formula; space group; case; functional; remark; result; expt.
Li9P2N; R-3m; +3% biaxial strain in the (10-10) plane; GW (G0W0 from PBEsol); -; calculated E_g^dir 2.026 eV; -
trigonal Cd2Hg2S3Te; P3m1, no. 156; -; HSEsol; doubtful: the run may have ended in a false, metastable or unconverged electronic or spin state; calculated E_g^dir 0.173 eV; -
trigonal Hf2TiS3Se3; P3m1, no. 156; -; PBE+D3(BJ); doubtful: the gap is so narrow that the bands may be crossed or inverted; calculated E_g^dir 0.219 eV; -
SnSiO4; Cmmm; +5.4% shear strain between [100] and [001]; GW (G0W0 from PBE); -; calculated E_g^dir 3.676 eV; -
ZnSe; -; biaxial ε_∥ = +1.5%, (001) plane; HSE06@PBE; -; calculated E_g^dir 2.251 eV; unstrained ZnSe (cubic, F-43m): band gap 2.8 eV
monoclinic InGa2AlP4; Cm, no. 8; -; HSE06@PBE; -; calculated E_g^dir 2.216 eV; -
In3GaP4; P-43m; -; HSE06@PBE; -; calculated E_g^dir 1.286 eV; In0.75Ga0.25P (P63mc): band gap 1.6 eV (nanostructure, 10 K, photoluminescence assigned to band-to-band emission)
orthorhombic LiGaSTe; Aem2, no. 39; -; DFT-PBE; -; calculated E_g^dir 0.796 eV; -
rhombohedral MoSeTe; R3m, no. 160; -; GW (G0W0 from PBEsol); -; calculated E_g^dir 1.703 eV; -
orthorhombic ZrSi2O6; C222, no. 21; -; DFT-r2SCAN; -; calculated E_g^dir 5.765 eV; -
trigonal InGaN2; P3m1, no. 156; -; PBE+D3(BJ); -; calculated E_g^dir 0.285 eV; In0.5Ga0.5N (alloy, wurtzite, P63mc): band gap 1.75 eV (film, 295 K, optical absorption)
trigonal WMoS2Se2; P3m1, no. 156; biaxial ε_∥ = -1.5%, (0001) plane; DFT-HSE06; -; calculated E_g^dir 2.229 eV; WMoS2Se2 (alloy, P63/mmc): optical gap 1.74 eV (nanostructure, UV-Vis absorbance)
ZrAsBr; -; sheet; DFT-HSE06; -; calculated E_g^dir 2.663 eV; -
rhombohedral Mn2P2S3Se3; R3, no. 146; -; DFT-HSE06; -; "calculated E_g^dir 2.598 eV; highest spin moment of any atom 4.463 μB"; MnPS1.5Se1.5 (alloy, layered rhombohedral, MnPSe3 type, R-3): ordered moment 4.37 μB (for Mn, 15 K, neutron magnetic PDF)
InGaAlN3; Cm; -; PBE0@PBE; -; calculated E_g^dir 3.114 eV; -
orthorhombic GeZrO4; Cmmm, no. 65; +2% [010] uniaxial strain; GW (G0W0 from LDA); -; calculated E_g^dir 3.110 eV; -